Simulation summary

Within r²SCAN, YNi₄Zn₈ (I4/mmm) is found to have an electrons per atom (filled shells, Y 4d) of 2.7, a band centre from the Fermi level (filled shells, Y 4d) of -2.65 eV, an electrons per atom (filled shells, Ni 3d) of 9.0, a band centre from the Fermi level (filled shells, Ni 3d) of -1.81 eV, an electrons per atom (filled shells, Zn 3d) of 10 and a band centre from the Fermi level (filled shells, Zn 3d) of -7.48 eV.

Measurements on SiO2 (C2221) find a volume of 15.08 Å³/atom (diffraction). SiO₂ (C222₁) was studied in r²SCAN, where its volume equals 15 Å³/atom.

Within r2SCAN+rVV10, CoMnSe4 (P2/m) is found to have a nearest neighbours (Co–Se) of 2.37 Å and a nearest neighbours (Mn–Se) of 2.46 Å.

Y2Ge (Cmcm) was studied in r²SCAN, where its volume equals 27 Å³/atom.

TaW₃ (Cmcm) was studied in r²SCAN, where its unscreened plasma energy of free electrons equals 6.46 eV, its least unscreened plasma energy over polarisations equals 5.86 eV, its plasmonic quality −ε1/ε2 at 633 nm equals 0.21, its sunlight absorbed by an opaque piece equals 37 %, its daylight through a 10 nm film equals 22 % and its width of hyperbolic range equals 0.00 eV.

Within r²SCAN, MgB (Fmmm) is found to have a states at the Fermi level per eV per atom of its element (B 2p) of 0.22.

Within r²SCAN, Sr₂MgAg₃Al₄ (P4̄m2) is found to have a reflectance (450 nm) of 44 %, a reflectance (550 nm) of 71 %, a reflectance (633 nm) of 72 % and a reflectance (650 nm) of 72 %.

Within r²SCAN, YSc₂AgO (P4/mmm) is found to have a nearest neighbours (Sc–O) of 2.21 Å, a nearest neighbours (Y–O) of 2.36 Å and a nearest neighbours (Y–Ag) of 3.12 Å.